Computed values

At the r²SCAN level, LiZnBeAlS4 in P21 shows a theoretical VBM–CBM gap of 3.70 eV.
According to r2SCAN+rVV10, Sn$_{5}$O$_{6}$ in No. 14 has a theoretical VBM–CBM gap of 1.74 eV.
According to HSE06, AsBeMgN3 in #9 has a theoretical VBM–CBM gap of 4.97 eV.
According to r²SCAN, V$_{4}$Mg$_{2}$KSi$_{8}$O$_{24}$ in No. 12 has a theoretical VBM–CBM gap of 0.00 eV.
At the r²SCAN level, CuMg$_{2}$ in No. 70 shows a theoretical VBM–CBM gap of 0.00 eV. Experiment gives CuMg2 (Fddd) a band gap of 0 eV (metallic, no gap).
According to HSE06, antifluorite lithium oxide has a theoretical VBM–CBM gap of 6.64 eV. Measurements on it find a band gap of 8.0 eV.
According to HSE06, barium monogermanide (BaGe) in No. 14 has a theoretical VBM–CBM gap of 0.48 eV.
According to HSE06, Zn$_{2}$CdO$_{3}$ in No. 160 has a theoretical VBM–CBM gap of 1.44 eV.
At the r²SCAN level, Hf$_{3}$O in No. 65 shows a theoretical VBM–CBM gap of 0.00 eV.
At the r²SCAN level, Al$_{16}$Pd$_{5}$Ru$_{2}$Hf$_{6}$ in No. 139 shows a theoretical VBM–CBM gap of 0.00 eV.
According to r²SCAN, OsAs2Se in P1 has a theoretical VBM–CBM gap of 0.35 eV.
According to evGW0, NiAs-type magnesium telluride has a theoretical VBM–CBM gap of 2.15 eV. Measurements on MgTe (phase not stated) find a band gap of 3.49 eV.
At the HSE06 level, K2GeAs2 in Ibam shows a theoretical VBM–CBM gap of 1.54 eV.
At the HSE06 level, W$_{2}$CuErO$_{8}$ in No. 13 (remark: 4f levels left out) shows a theoretical VBM–CBM gap of 2.07 eV.
At the r²SCAN level, Al$_{2}$CoFe in No. 139 shows a theoretical VBM–CBM gap of 0.00 eV.
At the r²SCAN level, ZnCdPBr in No. 33 shows a theoretical VBM–CBM gap of 1.95 eV.
At the HSE06 level, K5AgO2S in P4/mmm shows a theoretical VBM–CBM gap of 2.93 eV.
According to HSE06, Li3AlVS4 in P21/m has a theoretical VBM–CBM gap of 3.37 eV.
At the r2SCAN+U level, magnesium orthovanadate (Mg$_{3}$V$_{2}$O$_{8}$) in No. 212 shows a theoretical VBM–CBM gap of 3.81 eV. In the lab, Mg3V2O8 (Cmce) shows an optical gap of 3.85 eV (fundamental absorption boundary, optical absorption).
According to r²SCAN, Os$_{3}$CoSi$_{4}$ in No. 229 has a theoretical VBM–CBM gap of 0.00 eV.
At the G0W0 with spin-orbit coupling level, Be$_{7}$HgTe$_{8}$ in No. 6 shows a theoretical VBM–CBM gap of 1.75 eV.
At the DD-r2SCANH with spin-orbit coupling level, PdCs$_{2}$Te$_{2}$ in No. 71 shows a theoretical VBM–CBM gap of 1.53 eV.
At the HSE06 level, Ga$_{2}$BeSiN$_{4}$ in No. 33 shows a theoretical VBM–CBM gap of 4.98 eV.
According to DD-r2SCANH with spin-orbit coupling, Ti$_{6}$Zr$_{3}$SbO$_{20}$ in No. 1 has a theoretical VBM–CBM gap of 2.36 eV.
At the HSE06 level, Mg2InSbTe2 in Cmc21 shows a theoretical VBM–CBM gap of 1.65 eV.
At the r2SCAN+rVV10 level, Ba3Au3C16 in Pmm2 shows a theoretical VBM–CBM gap of 0.00 eV.
At the r²SCAN level, CuB2O4 in I-42d, #122 shows a theoretical VBM–CBM gap of 1.44 eV. When it is measured, the optical gap is 3.8 eV (onset of charge-transfer absorption; weaker crystal-field absorption at 1.35-2.5 eV).
At the HSE06 level, Be$_{8}$Se$_{9}$ in No. 5 shows a theoretical VBM–CBM gap of 2.12 eV.
At the HSE06+D3 level, AgNaF$_{4}$ in No. 36 shows a theoretical VBM–CBM gap of 3.92 eV.
According to DD-RSH-CAM with spin-orbit coupling, Ba$_{4}$O$_{7}$ in No. 139 has a theoretical VBM–CBM gap of 4.63 eV.
At the HSE06 level, Be$_{4}$Zn$_{2}$SeS$_{5}$ in No. 1 shows a theoretical VBM–CBM gap of 3.89 eV.
At the r²SCAN level, KAlSiO4 in I-4 shows a theoretical VBM–CBM gap of 5.35 eV.